Calculated properties

According to r²SCAN, the MgHf2O5(001) surface [Cmcm] (5.2 Å film) has a surface energy of 1.99 J/m2.
According to GGA-PBE, the HgZnSeTe(11-20) surface [R3m] (8.8 Å film) has a surface energy of 0.06 J/m2.
At the r²SCAN level, a neutral O vacancy in spinel cadmium gallate (28-atom cell, from the pure elements) shows a defect formation energy of 4.27 eV.
According to GGA-PBE, SnSi3Ge4 [P3m1] has a lattice constant a of 4.058 Å and a lattice constant c of 13.39 Å.
In experiments on ScIn3 (Pm-3m), the volume is 22.18 Å³/atom (diffraction). According to GGA-PBEsol, L12 ScIn3 [Pm-3m] has a volume of 21.9 Å³/atom.
At the GGA-PBE level, the rock salt zirconium nitride(001) surface (6.9 Å film) shows a density of states within about 0.2 eV of the Fermi level of 0.326 states/eV per atom.
At the revPBE level, a neutral Se vacancy in a sheet of WSeTe (36-atom cell) (remark: doubtful) shows an ionization energy of 5.27 eV.
At the GGA-PBE level, a two-dimensional structure of WS2 (tungsten disulfide) shows an ionization energy of 5.73 eV.
At the PET-OMat-S (machine-learned potential) level, Mo substituting for Zr in Co2ZrSi2 [I4/mmm] (1 in 5) shows a substitution energy of 2.50 eV.
At the GGA-PBEsol level, a film with its surfaces parallel to the (10-10) planes of Ru (ruthenium) (about 9 Å thick, with Mo for the outermost Ru) shows a density of states within about 0.2 eV of the Fermi level of 1.053 states/eV per atom.
According to MACE-MPA-0 (machine-learned potential), the TaP4(001) surface [C2/c] (5.5 Å film) has a surface energy of 0.76 J/m2.
At the GGA-PBEsol level, a neutral O interstitial in In4Te3 [R-3m] (28-atom cell) shows a density of states within about 0.4 eV of the Fermi level of 0.402 states/eV per atom.
According to WC, a (110) slab of CaSO4 (calcium sulfate) [F-43m] (9.1 Å film) has a calculated band gap of 4.20 eV.
At the GGA-PBEsol level, the chalcopyrite-type NaPN2(110) surface (8.8 Å film) shows a surface energy of 1.53 J/m2.
According to LDA, the MnP-type chromium phosphide(001) surface (8.8 Å film) (remark: doubtful: it includes the strain energy of another functional's geometry) has a surface energy of 2.92 J/m2.
At the LDA level, the AlBN2(11-20) surface [R3m] (8.6 Å film) (remark: doubtful: it includes the strain energy of another functional's geometry) shows a surface energy of 1.81 J/m2.
At the MACE-MPA-0 (machine-learned potential) level, ZnSnSb2 (zinc tin antimonide) [R3m] shows a volume of 32.2 Å³/atom.
At the LDA level, Hg substituting for In in Ag6InSn [Pmm2] (1 in 4) (remark: doubtful: it includes the strain energy of another functional's geometry) shows a substitution energy of -0.16 eV.
According to GGA-PBEsol, the NaSb(001) surface [P21/c] (16.7 Å film) has an ionization energy of 3.19 eV.
According to PET-OMat-S (machine-learned potential), NbMoN2 [P-6m2] (remark: without LO-TO splitting) has a top optical phonon of 565 cm-1.
At the GGA-PBEsol level, a film with its surfaces parallel to the (100) planes of MnP (manganese phosphide) (about 10 Å thick, with As for the outermost P) shows a work function of 4.71 eV.
According to GGA-PBEsol, a (110) slab of Ni2Si (dinickel silicide) [Fm-3m] (13.2 Å film) has a density of states within about 0.2 eV of the Fermi level of 0.584 states/eV per atom.
At the LDA level, the WTi5C6(100) surface [C2/m] (19.2 Å film) shows a surface energy of 2.06 J/m2.
At the LAK level, O substituting for Cl in Cs2LiInCl6 [Fm-3m] (16.7% O) shows a net spin moment of the cell of 1 μB and a largest spin moment on one atom of 0.724 μB.
According to r²SCAN+rVV10, a neutral As vacancy (site 2 of 5) in Ga3Al3As5Sb [P3m1] (48-atom cell, from the pure elements) (remark: doubtful: it includes the strain energy of another functional's geometry) has a defect formation energy of 4.36 eV.
At the PBEsol+U level, the (100) surface of AlVO4 [I-4m2] (3.7 Å film) shows an electron affinity of 4.82 eV.
According to GGA-PBE, GaH3 (gallane) [Fd-3m] has a density of 2.392 g/cm³.
According to PET-OMat-S+D3(BJ) (machine-learned potential), the Sr2H3I(11-20) surface [P-3m1] (6.4 Å film) has a surface energy of 0.60 J/m2.
According to LDA, the (110) surface of TaW [Pm-3m] (6.9 Å film) has a density of states within about 0.2 eV of the Fermi level of 0.938 states/eV per atom.
At the LDA level, Te substituting for Br in Cs2SnBr2I4 [I4/mmm] (1 in 8) shows a substitution energy of 2.43 eV.
According to GGA-PBEsol, B substituting for Si in GeSi2C2Sn [Cm] (1 in 10) has a lattice constant a of 5.915 Å, a lattice constant b of 11.18 Å, a lattice constant c of 3.076 Å, a mean distance from the doped site to its 3 nearest neighbours of 1.601 Å and a change in volume per atom of -1.288 %.
At the r²SCAN level, a neutral C vacancy (next to 4 Nb and 2 Ta) in TaNbC2 [Pmma] (32-atom cell, from the pure elements) (remark: doubtful: it includes the strain energy of another functional's geometry) shows a defect formation energy of 0.18 eV.